| compound | symmetry | theory | remark | energy of formation [eV/atom] | measured |
|---|---|---|---|---|---|
| V2PAsS6 | Cm | GGA-PBE | doubtful: it includes the strain energy of another functional's geometry | -0.52 | - |
| TiNiAl2 | Pmn21, no. 31 | GGA-PBE | doubtful: it includes the strain energy of another functional's geometry | -0.43 | - |
| TiSb | Fm-3m, no. 225 | SCAN | doubtful: it includes the strain energy of another functional's geometry | -0.35 | TiSb (P63/mmc): formation enthalpy = -127 kJ/mol, or -0.656 eV per atom (give or take 0.025, at 298 K, by direct synthesis calorimetry) |
| CsKO | F-43m | PBE+D3(BJ) | - | -1.21 | - |